Experimentally, unstrained WS2 (3R, R3m) has an optical gap of 2.07 eV. HSE06@PBE gives 3R-WS2 (R3m) (-1.6% uniaxial strain along [11-20]) a calculated energy band gap of 1.36 eV.
DFT (PBEsol) predicts that MgInAlO4 (R3m, #160) (uniaxially strained by +1.2% along [0001]) has an a-axis lattice constant of 3.274 Å, a unit-cell parameter c of 25.47 Å, a volumetric mass density of 4.849 g/cc, a mean nearest-neighbor separation of 1.952 Å, a smallest first-neighbour distance of oxygen of 1.874 Å and a longest O bond length in the first coordination shell of 2.184 Å.
rSCAN gives ordered Sn0.5Ge0.5Sb2Se4 (P2/m, #10) an average DOS within approximately ±0.4 eV of the Fermi level of 0.384 states/eV per atom.
In experiments on Li2MgPb (Fm-3m), the volume is 19.49 Å³/atom (diffraction). rev-vdW-DF2 gives Li2MgPb (Fm-3m, #225) an average volume per atom of 19.6 Å3/atom.
vdW-DF2 gives WVO4 (Cmmm) (spins ferromagnetic) a ΔH_f of -2.53 eV/atom.
DFT (PBE) predicts that CoNiGeSi (Pmn21, #31) (uniaxially strained by -1.5% along [100]) has an average DOS within approximately ±0.2 eV of the Fermi level of 0.382 states/eV per atom.
As measured, unstrained InP (F-43m) has a band gap of 1.42 eV (Varshni fit to 0 K). DFT (PBE) predicts that indium monophosphide (-3% [110] uniaxial strain, lateral dimensions fixed) has a calculated smallest valence-to-conduction band gap at the same k-point of 0.464 eV.
revTPSS predicts that Si2CGe (P3m1, #156) has an average DOS within approximately ±0.2 eV of the Fermi level of 0.244 states/eV per atom.
DFT (PBE) predicts that Nb4WCN4 (P3m1, #156) has an average DOS within approximately ±0.2 eV of the Fermi level of 0.216 states/eV per atom.
WC predicts that TiAs (Fm-3m) (-1.5% biaxial strain in the (001) plane) has an average volume per atom of 16.4 Å3/atom.
DFT (PBEsol) predicts that In3SbBi2 (Pmm2, #25) has a longest Sb bond length in the first coordination shell of 3.032 Å.
DFT (PBEsol) gives ordered Nb0.8Ta0.2N (P-6m2, #187) (uniaxially strained by -2% along [0001]) an average DOS within approximately ±0.2 eV of the Fermi level of 0.118 states/eV per atom, an energy difference ΔE with respect to the unstrained lattice of 10.80 meV/atom and a tension-positive uniaxial stress of -16.04 GPa.